Calculated properties

protactinium(IV) chloride (I4₁/amd) by HISS => magnetic moment per atom 0.20 Bohr magnetons per atom
Mn₂LiNaCl₆ (R3) by WC => magnetic moment per atom 1.00 Bohr magnetons per atom
IrCaP, (100) slab, approximately 8 Å thick, indexed in the ordered unit cell, with Ba on the outermost Ca sites by r2SCAN meta-GGA => magnetic moment per atom 0.04 Bohr magnetons per atom
MnFeAs (P-62m), (10-10) surface, 16.1 Å film by r2SCAN meta-GGA => magnetic moment per atom 1.74 Bohr magnetons per atom
RuCo6 (R-3), (10-11) surface, 8.3 Å film by GAM => magnetic moment per atom 1.82 Bohr magnetons per atom
NbCoPtAl (F222) by DFT-LDA => magnetic moment per atom 0.24 Bohr magnetons per atom
Rh₅Cr(0 1 0) (Cmmm), thickness t = 16.8 Å by DFT (PBEsol) => magnetic moment per atom 0.13 Bohr magnetons per atom
nickel tantalate(1 0 0) (P4₂/mnm), thickness t = 9.5 Å by r2SCAN+rVV10 => magnetic moment per atom 0.22 Bohr magnetons per atom
Ba2CrF6 (Cmce) by DFT (PBEsol) => magnetic moment per atom 0.44 Bohr magnetons per atom
LaFeSi2 (Cmcm), (001) surface, 6.0 Å film by DFT (PBEsol) => magnetic moment per atom 0.43 Bohr magnetons per atom
Pt₂SnVSe₈ (C2/m), two-dimensional (2D) nanosheet, layer number N = 1 by r2SCAN+rVV10 => magnetic moment per atom 0.09 Bohr magnetons per atom
RhCo2Al4 (R-3m), (10-11) surface, 10.4 Å film by HSE12 => magnetic moment per atom 0.38 Bohr magnetons per atom
cobaltous oxide (P6₃mc) by HISS (remark: not the ground state) => magnetic moment per atom 1.50 Bohr magnetons per atom
GaRh₂V(1 0 0) (I4/mmm), thickness t = 3.9 Å by DFT (PBEsol) => magnetic moment per atom 0.20 Bohr magnetons per atom
IrCs₂Cl₄Br₂ (I4/mmm) by r2SCAN+SOC (remark: doubtful) => magnetic moment per atom 0.04 Bohr magnetons per atom
TiNbVSn (F-43m) by DFT (PBEsol) => magnetic moment per atom 0.04 Bohr magnetons per atom
Fe₉Ge(0 1 0) (C2/m), thickness t = 6.0 Å by r2SCAN meta-GGA => magnetic moment per atom 2.47 Bohr magnetons per atom
Ni₂RhFe (I4/mmm) by PBEsol+SOC => magnetic moment per atom 1.22 Bohr magnetons per atom
NpPd2Ge2 (I4/mmm), (100) surface, 4.1 Å film by DFT-LDA => magnetic moment per atom 0.83 Bohr magnetons per atom
RhCs₄O₄(0 1 0) (C2/m), thickness t = 6.6 Å by AM05 => magnetic moment per atom 0.33 Bohr magnetons per atom
Cr5Al (P4/mmm), (101) surface, 8.2 Å film by BLYP (remark: doubtful) => magnetic moment per atom 0.99 Bohr magnetons per atom
AlIr₄, (100) slab, around 9 Å thick, {310} surface in the parent cubic setting, substitutional Co on the outermost Ir sites by vdW-DF => magnetic moment per atom 0.27 Bohr magnetons per atom
CrAg₂O₂, (10-10) slab, thickness of about 10 Å, with substitution of the outermost Ag by Au by DFT (PBEsol) => magnetic moment per atom 0.52 Bohr magnetons per atom
VIr2Te6 (C2/m) by DFT (PBEsol) => magnetic moment per atom 0.14 Bohr magnetons per atom
Fe2PtNi (R-3m), (11-20) surface, 5.2 Å film by HSE12s => magnetic moment per atom 2.05 Bohr magnetons per atom
PdCo₃, (0001) slab, thickness: approx. 8 Å by HSE06 hybrid DFT => magnetic moment per atom 1.63 Bohr magnetons per atom
SnAgPd₄, (100) slab, approximately 8 Å thick, indexed in the ordered unit cell, with Ni on the outermost Pd sites by HSE12 => magnetic moment per atom 0.34 Bohr magnetons per atom
MnPt2Al (P4/mmm), (110) surface, 12.1 Å film by DFT (PBEsol) (remark: not the ground state) => magnetic moment per atom 1.05 Bohr magnetons per atom
HfCu₂Mg₂SiO₈ (C2/m) by r2SCAN meta-GGA => magnetic moment per atom 0.14 Bohr magnetons per atom
NiCo₃ (Pmmn) by r2SCAN+rVV10 => magnetic moment per atom 1.50 Bohr magnetons per atom
NiRh₄ (C2/m) by r2SCAN meta-GGA => magnetic moment per atom 0.23 Bohr magnetons per atom
L12 Pd₃Fe by r2SCAN meta-GGA => magnetic moment per atom 1.11 Bohr magnetons per atom [expt.: saturation moment per atom 1.09 μB (experimental moment per formula unit)]